formula & symmetry & system & lab value & functional & remark & computed band gap [eV] \\
\hline
ordered InGa$_{0.5}$Al$_{0.5}$O$_{3}$ & R3, #146 & +1.6% biaxial strain in the (0001) plane & - & PBE0@PBE & - & 3.88 \\
β-tin & - & at 2 GPa & Sn (I41/amd) at ambient pressure: band gap 0 eV (a metal, no gap) & PBEsol+D3(BJ) & - & 0.00 \\
Pt$_{3}$ZrSe$_{8}$ & P2/m, #10 & -0.8% biaxial strain in the (001) plane & - & vdW-DF & doubtful: it relaxed to a cell whose proportions differ from the given one's by over 8% & 0.28 \\
Pb$_{3}$S$_{2}$Se & P$\bar{3}$m1, #164 & - & - & LDA & - & 0.15 \\
rocksalt barium selenide & - & - & band gap 3.7 eV & r²SCAN & - & 2.33 \\
ordered Cd$_{0.5}$Zn$_{0.5}$S$_{0.75}$Se$_{0.25}$ & P3m1, #156 & +0.5% biaxial strain in the (0001) plane & - & B3LYP & - & 2.19 \\
cesium lead iodide (CsPbI$_{3}$) & Pm$\bar{3}$m, #221 & on the lattice of CsPbBr3 & - & HSE06@PBE & - & 1.23 \\
ordered Cs$_{0.5}$Rb$_{0.5}$Ag$_{2}$I$_{3}$ & Amm2, #38 & -2.4% uniaxial strain along [010] & - & PBEsol & - & 2.09 \\
potassium iodide (KI) & Fm$\bar{3}$m, #225 & - & band gap 6.3 eV (direct) & HSE06@PBE & - & 4.91 \\
ZnTe & P63mc & - & ZnTe (F-43m): band gap 2.26 eV & HSE06@PBE & - & 2.24 \\
ordered Sn$_{0.5}$Ge$_{0.5}$Se$_{0.5}$Te$_{0.5}$ & Pmn2$_{1}$, #31 & +3% biaxial strain in the (010) plane, other dimensions held & - & vdW-DF-C09 & - & 0.63 \\
ScSbO$_{4}$ & Cmmm, #65 & +5.4% shear strain between [001] and [010] & - & HSEsol & - & 2.96 \\
double perovskite InAgCs$_{2}$F$_{6}$ & Fm$\bar{3}$m, #225 & - & - & PBE+D3(BJ) & - & 2.00 \\
Sn$_{3}$TiS$_{8}$ & R$\bar{3}$m, #166 & - & - & PBEsol & - & 0.45 \\
GeSi$_{5}$C$_{6}$ & P3m1, #156 & - & - & PBE+D3(BJ) & - & 1.77 \\
WTaO$_{4}$ & I$\bar{4}$m2, #119 & - & - & MS2 & - & 0.00 \\
Ti4TaN5 & Immm & - & - & PBEsol & - & 0.00 \\
Ga$_{3}$NO$_{3}$ & R$\bar{3}$m, #166 & +2% uniaxial strain along [11-20], other dimensions held & - & HSE06@PBE & - & 2.83 \\
cuprous oxide (Cu$_{2}$O) & Cmcm, #63 & - & Cu2O (phase not stated): band gap 2.1 eV (direct, formed by oxidation in air at 1000-1030 C) & revPBE & - & 0.53 \\
tetragonal barium titanate & P4mm, #99 & on the lattice of PbTiO3 & unstrained BaTiO3 (tetragonal, P4mm): band gap 3.2 eV & LDA & - & 1.81 \\
tungsten disulfide (WS$_{2}$) & - & free-standing 2D crystal, +2% uniaxial strain in its plane, at right angles to a shortest lattice vector & - & HSE06@PBE & - & 2.36 \\
kesterite-type CZTSe & - & -3% uniaxial strain along [001] & unstrained Cu2ZnSnSe4 (I-4): band gap 1.0 eV & PBE & - & 0.00 \\
NaV2S4 & P2/m & on the lattice of NaCr2S4 & - & HSE06 & - & 0.00 \\
AlInO$_{3}$ & R3c, #161 & on the lattice of GaAlO3 & - & HSE06 & - & 4.48 \\
hafnium germanate (HfGeO$_{4}$) & P$\bar{4}$m2, #115 & on the lattice of HfSnO4 & - & HSE06 & - & 1.76 \\
Ni$_{2}$MnCl$_{6}$ & - & free-standing 2D crystal & - & HSE06 & - & 3.69 \\
SnAg$_{8}$Se$_{6}$ & Pmn2$_{1}$, #31 & +3.6% shear strain between [010] and [001] & unstrained SnAg8Se6 (Pmn21): band gap 0.8 eV (powder, optical absorption) & PBE & doubtful: the gap is so narrow that the bands may be crossed or inverted & 0.05 \\
CsKCdSe2 & P-4m2 & on the lattice of CsKMgSe2 & - & HSE06@PBE & - & 1.87 \\
AlB$_{2}$N$_{3}$ & Cm, #8 & - & - & LDA & - & 2.99 \\
InCo$_{4}$AuS$_{8}$ & F$\bar{4}$3m, #216 & at 4 GPa & - & HSE06 & - & 1.45 \\
Cd2SSe & P3m1 & - & - & GW (G0W0 from PBEsol) & - & 1.45 \\
hafnium silicate (HfSiO$_{4}$) & C2, #5 & - & HfSiO4 (amorphous): band gap 6.0 eV & HSE03 & - & 5.99 \\